Calculated properties

When cubic barium chloride [Fm-3m] is calculated with PBEsol+SOC, the computed bandgap is 5.42 eV.
When MgCd3O4 [Cmmm] is calculated with DFT-HSE06, the computed bandgap is 1.29 eV.
We ran B3LYP on beta-lead(II) oxide [Pbcm] and found that its computed bandgap is 3.47 eV. As measured, it has a band gap of 2.5 eV (orthorhombic beta).
We ran TASK on Rb2Cu2SSe [Amm2] and found that its computed bandgap is 2.37 eV.
We ran DFT-HSE06 on Ti4CuAg [P4/mmm] and found that its computed bandgap is 0.00 eV.
We ran DFT (LDA) on InGa4P5 [R3m] and found that its computed bandgap is 1.10 eV.
We ran DD-PBE0 on TeSbI [P2_1/m] and found that its computed bandgap is 1.29 eV. Measurements on TeSbI (phase not stated) find an optical gap of 1.25 eV (along c, E parallel to c).
When TiMoSSe3 [P3m1] (-0.8% equibiaxial strain in (0001)) is calculated with rVV10, the computed bandgap is 0.00 eV.
When monoclinic aluminum niobate ((001)-plane biaxial strain: +2%, cell clamped out of plane) is calculated with DFT-HSE06, the computed bandgap is 5.05 eV.
When SrZrSi2O7 [Cmcm] is calculated with DFT-PBEsol, the computed bandgap is 4.70 eV.
We ran EV93 on VFe3 [Pm-3m] (remark: doubtful) and found that its computed bandgap is 0.00 eV.
We ran DFT-HSE06 on CsRb2KF4 [Imm2] and found that its computed bandgap is 6.70 eV.
When CsNaOsO4 [I-4] (-0.5% equibiaxial strain in (100)) is calculated with DSH, the computed bandgap is 5.10 eV.
We ran DFT-HSE06 on V2ZrN [Cmmm] and found that its computed bandgap is 0.00 eV.
We ran DFT (LDA) on CdAl4N4Te [R3m] and found that its computed bandgap is 0.00 eV.
We ran evGW0@r²SCAN on CsYIn2I4Br2 [P1] (+1% uniaxial strain along [001]) and found that its computed bandgap is 4.03 eV.